DFT results

Crystal & Symmetry & Case & Method & Remark & Highest phonon wavenumber at q = 0 (without LO–TO splitting) [cm^-1] & experiment \\
\hline
Sc2GeS & R-3m & - & PET-OMAD-S (machine-learned potential) & without LO-TO splitting & 307 & - \\
A15 V₃Sn & No. 223 & +1% biaxial strain in the (001) plane & r2SCAN meta-GGA & without LO-TO splitting & 265 & - \\
InAl4P3As2 & I-4m2 & - & DFT (PBEsol) & without LO-TO splitting & 439 & - \\
Pt2CuAl & I4/mmm & - & PET-OMat-S (machine-learned potential) & without LO-TO splitting & 270 & - \\
BaSr3O4 & Cmmm & - & DFT (PBEsol) & without LO-TO splitting & 436 & - \\
tetragonal Mg₂CuAlSe₄ & No. 121 & +1.5% biaxial strain in the (100) plane & DFT (PBEsol) & without LO-TO splitting & 341 & - \\
NO2 & Im-3 & at 4 GPa & rVV10 & without LO-TO splitting & 1707 & NO2 (Im-3) at ambient pressure: highest zone-centre phonon = 1724 cm⁻¹ (Raman) \\
Cu2CdSiTe3Se & Cm & - & DFT (PBEsol) & without LO-TO splitting & 364 & - \\